First-principles data

Formula & Space group & System & Theory & Remark & Result & expt. \\
\hline
Ag$_{2}$C$_{3}$S$_{3}$ & P-1 & - & WC & - & calculated band gap 0.00 eV & - \\
NbRuCoAl & F-43m & - & AM05+SOC & - & density of states within about 0.2 eV of the Fermi level 0.610 states/eV per atom; largest spin moment on one atom 0.822 μB; largest orbital moment on one atom, in size 0.027 μB & - \\
r-BN & - & at 6 GPa & HSE06+BSE & - & binding energy of the lowest direct exciton 0.720 eV; energy of the lowest bright exciton 5.362 eV; refractive index at 589 nm with excitons 2.269 & BN (hBN, P63/mmc) at ambient pressure: exciton binding energy = 149 meV (single crystal, optical absorption and cathodoluminescence); BN (zincblende, F-43m) at ambient pressure: refractive index = 2.1 \\
Ni$_{2}$AuCuIn$_{8}$ & P422 & +0.75% shear strain between [001] and [110] & HSE06 & - & calculated band gap 0.00 eV & - \\
Ca$_{2}$RuIrO$_{6}$ & C2/m & - & LDA & - & density of states within about 0.2 eV of the Fermi level 0.763 states/eV per atom; largest spin moment on one atom 0.000 μB & - \\
IrNi3Cu2 & P-3m1 & - & r2SCAN & - & calculated band gap 0.00 eV & - \\
moganite (SiO$_{2}$) & - & -0.8% biaxial strain in the (010) plane & non-SCC DFTB (tight binding) & - & energy relative to the unstrained cell 0.263 meV/atom; mean in-plane stress, positive in tension -0.448 GPa & - \\
C$_{10}$H$_{15}$N$_{3}$O$_{8}$ & P1 & at 2 GPa & HSE06+D3 & - & calculated band gap 5.72 eV & - \\
Ag$_{6}$Au$_{2}$In & Immm & on the lattice of Cu2Ag6In & HSE06 & - & calculated band gap 0.00 eV & - \\
MnNi$_{3}$Ga$_{2}$ & P-3m1 & spins 120° spiral & LDA & - & density of states within about 0.4 eV of the Fermi level 0.645 states/eV per atom; largest spin moment on one atom 3.034 μB & - \\
C$_{4}$H$_{7}$BrINS$_{2}$ & Cc & at 6 GPa & r2SCAN+D3(BJ) & - & lattice constant a 13.94 Å; lattice constant b 5.631 Å; lattice constant c 11.03 Å; density 3.164 g/cm³; mean distance to the nearest neighbour 1.370 Å; shortest distance from H to its first shell of neighbours 1.078 Å & C4H7BrINS2 (Cc): a = 15.687, b = 5.807, c = 12.675 Å (293 K, X-ray diffraction, on the paper's own axes) \\
CrNi$_{2}$Al$_{3}$ & P4/mmm & +2% biaxial strain in the (001) plane, other dimensions held & MACE-MPA-0 (machine-learned potential) & not the ground state & energy relative to the unstrained cell 8.618 meV/atom; mean in-plane stress, positive in tension 5.206 GPa & - \\
ordered In$_{0.75}$Al$_{0.25}$P & Cmmm & - & PBEsol & - & density of states within about 0.2 eV of the Fermi level 0.484 states/eV per atom & - \\
Fe4Ni5 & I4/mmm & - & PBEsol & without LO-TO splitting & highest zone-center phonon 284 cm⁻¹ & - \\
Cs2LiAgBr2Cl2 & Pmm2 & - & PBEsol & - & median energy of the optical transitions 8.466 eV & - \\
stannite-type Ag$_{2}$ZnSnS$_{4}$ & - & at 1.5 GPa & r2SCAN & - & volume 22.4 Å³ per atom & - \\
Cd3Be2STe4 & Cm & - & r2SCAN & - & elastic Debye temperature 221.7 K & - \\
Ba$_{3}$SiO & Imma & - & PBEsol & - & formation energy -1.30 eV per atom & - \\
Ir$_{2}$Co$_{5}$ & R-3m & - & PET-OMat-S (machine-learned potential) & - & elastic constant C44 95.99 GPa; Poisson's ratio (Hill average) 0.268; longitudinal speed of sound in a polycrystal 5.326 km/s; transverse speed of sound in a polycrystal 2.998 km/s; elastic Debye temperature 430.7 K & - \\
tetragonal Mn$_{3}$Ga & - & - & AM05 & not the ground state & magnetic moment 1.18 μB per atom & saturation moment per atom = 0.1 μB (D0_22) \\
BaLa$_{2}$FeS$_{5}$ & I4/mcm & spins alternating (101) planes & vdW-DF & - & magnetic moment 0.00 μB per atom & - \\
Sc$_{2}$Cu & I4/mmm & - & AM05 & - & density of states within about 0.2 eV of the Fermi level 1.491 states/eV per atom; mean Fermi velocity 2.017 10⁵ m/s & - \\
InBiSe2 & P4/mmm & - & RPA@r2SCAN & - & formation energy -0.33 eV per atom & - \\
MnIrCoSn & F-43m & +1% uniaxial strain along [110] & PBEsol+DMFT & - & largest lasting moment of a d shell in the paramagnet 3.710 μB; largest instantaneous moment of a d shell 3.841 μB & - \\
AgNi$_{2}$AlTe$_{4}$ & I-42m & - & PBEsol+DMFT & - & largest lasting moment of a d shell in the paramagnet 0.245 μB; largest instantaneous moment of a d shell 1.032 μB; mass enhancement of the quasiparticles 1.551 & - \\
Co$_{2}$Cu$_{3}$Pt$_{3}$ & Pm & - & EAM (force field) & - & shear modulus (Hill average) 50.46 GPa; Young's modulus (Hill average) 138.6 GPa; Poisson's ratio (Hill average) 0.373; longitudinal speed of sound in a polycrystal 4.073 km/s; transverse speed of sound in a polycrystal 1.832 km/s; elastic Debye temperature 266.2 K & - \\
Ga$_{2}$S$_{2}$Te & I4$_{1}$md & +1% uniaxial strain along [100], other dimensions held & PBEsol & doubtful & hole mass (harmonic mean over directions) 0.517 m_e & - \\
Mg2Hg3SSe4 & R3m & - & HSE12s & - & calculated band gap 0.85 eV & - \\
CaCuTe2 & P4/mmm & on the lattice of CaAgTe2 & r2SCAN & - & density of states within about 0.2 eV of the Fermi level 0.613 states/eV per atom; mean Fermi velocity 4.283 10⁵ m/s & - \\
Sc$_{3}$IrRhPb & I4/mmm & I4/mmm order with 100% unlike pairs & PET-OMat-S (machine-learned potential) & - & formation energy -0.80 eV per atom & - \\
TlNiGaF$_{6}$ & P312 & - & r2SCAN & - & electron effective mass 3.98 electron masses & - \\
Nb$_{6}$Ni$_{3}$Pt & Amm2 & at 8 GPa & SG4 & - & density of states within about 0.2 eV of the Fermi level 0.690 states/eV per atom & - \\